Simulation summary

Q: What does GGA-PBEsol give for Hf4Pd2AgAu5 [I4mm] (ordered I4mm structure with 40% unlike-atom pairs)?
A: The cell volume per atom is 17.5 Å³/atom.

Q: What does HSE06 hybrid DFT give for Nb2VNi [Ama2]?
A: The cell volume per atom is 14.9 Å³/atom.

Task: estimate the GAM result for MgPbSn2Te4 [P2/m].
Answer: cell volume per atom 34.9 Å³/atom

Q: What does DFT-LDA give for NbS [P6_3/mmc] (wurtzite input cell)?
A: The cell volume per atom is 18.1 Å³/atom.
Measurements on NbS (P-6m2) find a volume of 15.55 Å³/atom (diffraction).

Task: estimate the r2SCAN meta-GGA result for TaVGe [P-62m] (remark: doubtful).
Answer: cell volume per atom 15.5 Å³/atom

Q: What does MACE-MPA-0 (machine-learned potential) give for CaNaAuGeS4 [C2]?
A: The cell volume per atom is 24.4 Å³/atom.

Task: estimate the r2SCAN meta-GGA result for CaIn2Sb [P4/mmm].
Answer: cell volume per atom 27.1 Å³/atom

Task: estimate the GGA-PBEsol result for SnGeSe2 [P4/mmm].
Answer: cell volume per atom 23.9 Å³/atom